First-principles data

Calculations on the (001) face of F$_{8}$Ni$_{2}$Pt [C2/m, No. 12] (slab thickness = 8.3 Å) with GAM (remark: not the ground state) yield a net spin moment of 0.4 μB per atom.

With r2SCAN+SOC, we obtain for a neutral rhodium antisite on the tantalum site (Rh$_{\mathrm{Ta}}$) (next to 2 Rh and 12 Ta) in RhTa$_{5}$ [Cmmm, No. 65] (36-atom host supercell, Ta-rich regime) (remark: doubtful: it includes the strain energy of another functional's geometry) a formation enthalpy of 1.0 eV.

With r2SCAN+SOC, we obtain for Pd5Cu2Sb [I4/mmm] a calculated bandgap of 0.0 eV.

With HSE06 hybrid DFT, we obtain for a substitutional cobalt impurity at the scandium site (Co$_{\mathrm{Sc}}$) in perovskite O$_{3}$ScY (1 out of 8) a unit-cell parameter a of 5.663 Å, a b-axis length of 7.833 Å, a unit-cell parameter c of 5.377 Å, an avg. dopant–NN distance (6 neighbors) of 1.969 Å and a relative change in mean atomic volume of -2.235 %.

Calculations on O substituting for N (site 2 of 3) in Ti8Al2C3N3 [P3m1] (11.1% O) with DFT (PBEsol) yield a DOS within ~0.4 eV of E$_{F}$ of 0.423 states/eV per atom.

Calculations on O$_{3}$TiY [R3c, No. 161] with MACE-MPA-0 (machine-learned potential) yield a mean atomic volume of 12 Å^3/atom. In the lab, O3TiY (Pnma) shows a volume of 11.55 Å³/atom (293 K, diffraction).

Calculations on Cd$_{5}$MgS$_{6}$ [R3, No. 146] with HSE06 hybrid DFT yield a unit-cell parameter a of 7.177 Å and a unit-cell parameter c of 20.18 Å.

Calculations on the (11-20) face of RhS$_{2}$Te [R-3m, No. 166] (slab thickness = 5.3 Å) with DFT (PBEsol) yield a DOS within ~0.2 eV of E$_{F}$ of 0.640 states/eV per atom.

With HSE06+D3, we obtain for Al$_{2}$Se$_{5}$ [Cc, No. 9] a mean atomic volume of 26 Å^3/atom.

Calculations on Li2SOH2 [Pmn21] with HSE06 hybrid DFT yield an alloy formation enthalpy from the Ama2 parent compounds LiOH and LiSH of 31.41 meV/atom.

Calculations on a substitutional barium impurity at the strontium site (Ba$_{\mathrm{Sr}}$) in Mg$_{2}$PdSr [Cmcm, No. 63] (1 out of 8) with r2SCAN meta-GGA yield a substitution energy E$_{sub}$ of 0.1 eV.

Calculations on the (0001) face of Au$_{2}$CaPd$_{3}$ [R-3m, No. 166] (slab thickness = 14.0 Å) with DFT (PBEsol) yield a work function of 3.8 eV.

Calculations on the (10-10) surface of TiIrPt [P63/mmc] (11.3 Å film) with r2SCAN+D3(BJ)-ATM+SOC (remark: doubtful: it includes the strain energy of another functional's geometry) yield a surface formation energy of 2.4 J m⁻².

With SevenNet-0 (machine-learned potential), we obtain for a substitutional antimony impurity at the tin site (Sb$_{\mathrm{Sn}}$) in Pb$_{3}$S$_{4}$Sn [Pm, No. 6] (1 out of 4) (remark: doubtful: it includes the strain energy of another functional's geometry) a substitution energy E$_{sub}$ of 0.6 eV.

Calculations on CoGe$_{2}$Ti [P4/nmm, No. 129] with DFT (PBEsol) yield a DOS within ~0.2 eV of E$_{F}$ of 0.607 states/eV per atom, a modulus of rigidity (Hill average) of 86.28 GPa, a Young's modulus (Voigt–Reuss–Hill average) of 215.1 GPa, an elastic constant C$_{11}$ of 238.4 GPa, an elastic constant C$_{12}$ of 114.2 GPa and an elastic constant C$_{13}$ of 87.96 GPa.

With r2SCAN meta-GGA, we obtain for a neutral iron antisite on the gadolinium site (Fe$_{\mathrm{Gd}}$) in Fe$_{2}$Gd [Fd-3m, No. 227] (24-atom host supercell, Fe-rich regime) (remark: doubtful: it includes the strain energy of another functional's geometry) a formation enthalpy of 0.2 eV.

With r2SCAN meta-GGA, we obtain for a neutral Cd-on-Ag antisite in RbAg3CdC6N6 [P312] (34-atom cell, from the pure elements) a formation enthalpy of 0.9 eV.

With HSE06 hybrid DFT, we obtain for the (100) face of Mg$_{2}$SSe$_{2}$Zn [Cmc2$_{1}$, No. 36] (slab thickness = 18.5 Å) a calculated minimum direct energy gap of 3.580 eV.

With HSE06 hybrid DFT, we obtain for the (10-10) surface of La3CoGa3Ge2 [P-62m] (18.6 Å film) a DOS within ~0.2 eV of E$_{F}$ of 0.260 states/eV per atom, a degree of spin polarisation around E$_{F}$ of 32.52 % and a largest atomic spin magnetic moment of 1.578 μB.

Calculations on AgAs$_{2}$Na$_{5}$S$_{8}$ [Pm, No. 6] with HSE06 hybrid DFT yield a calculated bandgap of 2.9 eV.

With r2SCAN meta-GGA, we obtain for Ru substituting for W in WGe2 [I4/mmm] (1 in 9) a substitution energy E$_{sub}$ of 0.0 eV.

With r2SCAN+rVV10+SOC, we obtain for a substitutional phosphorus impurity at the antimony site (P$_{\mathrm{Sb}}$) in Ba$_{2}$MgO$_{6}$Sb [Fm-3m, No. 225] (1 out of 4) (remark: doubtful: the average over energy may be far from the value at the Fermi level itself, and can even change the other way) a DOS within ~0.4 eV of E$_{F}$ of 0.549 states/eV per atom.

With r2SCAN+SOC, we obtain for the (0001) face of Ba$_{3}$C$_{3}$N$_{3}$Rh [P6$_{3}$/m, No. 176] (slab thickness = 11.5 Å) (remark: doubtful: it includes the strain energy of another functional's geometry) a surface formation energy of 0.6 J m⁻².

Calculations on the (100) face of GdO$_{4}$V [I4$_{1}$/amd, No. 141] (slab thickness = 3.6 Å) with DFT (PBEsol) yield a VBM depth below vacuum of 7.0 eV.